DFT results

vdW-DF2 run on InSc3O6 [Cm] finished: electron effective mass = 0.56 m₀
PET-MAD-S 1.6 (machine-learned potential) run on InAl2As3 [P3m1] finished: atomic volume = 25 Å^3/atom
GGA-PBE run on Mg3Co2Ga [Fd-3m] finished: largest single-site spin moment (m_max) = 0.390 μB
MACE-MPA-0+D3(BJ) (machine-learned potential) run on In2Ga2AlSb5 [R3m], +1.5% biaxial strain parallel to (0001) (remark: without LO-TO splitting) finished: highest phonon wavenumber at q = 0 (without LO–TO splitting) = 288 cm⁻¹
rSCAN run on KTaO3 [Pm-3m], +1% biaxial strain parallel to (001) finished: atomic volume = 13 Å^3/atom; vs measured: unstrained KTaO3 (Pm-3m): volume = 12.69 Å³/atom (298 K, diffraction)
PW91 run on rocksalt PbSe [Fm-3m], +1.6% biaxial strain parallel to (001) finished: atomic volume = 31 Å^3/atom; vs measured: unstrained PbSe (Fm-3m): volume = 28.67 Å³/atom (298 K, diffraction)
GGA-PBEsol run on FeBiSbTe4, nanosheet finished: DOS within ~0.2 eV of E_F = 0.783 states/eV per atom, spin polarisation in the vicinity of the Fermi level = -52.21 %, largest single-site spin moment (m_max) = 3.059 μB
SCAN run on PbCaTi2O6 [P4/mmm] (remark: doubtful: it includes the strain energy of another functional's geometry) finished: formation energy = -3.0 eV/atom
rev-vdW-DF2 run on WReS4 [P-6m2], P = 4 GPa finished: relative volume change = -6.857 %
GGA-PBEsol run on SnGeSi2O8 [Pmmm] finished: transverse elastic wave velocity in the polycrystal = 4.975 km/s, Debye temperature derived from elastic moduli = 780.6 K
MACE-MPA-0 (machine-learned potential) run on SnGe2C [R3m] finished: compression modulus = 92 GPa
r²SCAN run on delafossite CuRhO2 [R-3m] finished: hole conductivity effective mass (directional harmonic mean) = 2.208 m₀
GGA-PBE run on LaTiTaO6 [Pna21], -2.25% biaxial strain in the (001) plane finished: lattice parameter along the a axis = 10.85 Å, cell length b = 5.352 Å, cell parameter along the c axis = 7.756 Å, volumetric mass density = 6.839 g/cc, average nearest-neighbor distance = 1.964 Å, shortest bond length from O to its first coordination sphere = 1.860 Å
GGA-PBE run on VSnSe4 [P3m1], -3% biaxial strain parallel to (0001) finished: magnetization M = 0.2 μ_B/atom
rev-vdW-DF2 run on MgSnZn2O4 [Cm], +4.5% uniaxial strain along [001] finished: atomic volume = 13 Å^3/atom
PET-OMat-S (machine-learned potential) run on Hf3TaSi8 [C222] finished: atomic volume = 16 Å^3/atom
GGA-PBEsol run on C49 TiSi2 [Cmcm], +1.5% biaxial strain in the (001) plane, other dimensions held finished: average nearest-neighbor distance = 2.503 Å, shortest bond length from Si to its first coordination sphere = 2.402 Å, longest Si–X distance (X = first-shell neighbor) = 3.138 Å
PBE+D3 run on orthorhombic tridymite (SiO2) [C2221], -1% [010] uniaxial strain finished: electron effective mass = 0.56 m₀; vs measured: SiO2 (amorphous): electron mass = 0.5 m_e (film, tunnelling effective mass, thermally grown thin oxide, Fowler-Nordheim tunnelling)
GGA-PBE run on HfTi2VS8 [Pmmm], +2% biaxial strain parallel to (100) finished: longest Ti–X distance (X = first-shell neighbor) = 2.660 Å, ε_zz (z normal to the (100) plane) = -1.794 %
HSE run on BaSrTi2O6 [P4/mmm], +1.2% [100] uniaxial strain finished: calculated minimum direct band gap = 3.278 eV; vs measured: BaSrTi2O6 (alloy, Pm-3m): smallest direct gap = 3.96 eV (film, optical transmittance)
SevenNet-0 (machine-learned potential) run on LiAgTaNbO6 [R3] finished: C44 = 29.22 GPa, Poisson's ratio (Voigt–Reuss–Hill average) = 0.332, v_L (polycrystal) = 4.781 km/s, transverse elastic wave velocity in the polycrystal = 2.397 km/s, Debye temperature derived from elastic moduli = 349.2 K
DFT-LDA run on Ga8P3As5 [P2], -2.25% [100] uniaxial strain finished: calculated minimum direct band gap = 0.753 eV
MACE-MPA-0 (machine-learned potential) run on TiNbRu2 [P4/mmm] finished: formation energy = -0.5 eV/atom
GGA-PBEsol run on MnFeCo3Ni3 [P-4m2] finished: magnetization M = 1.4 μ_B/atom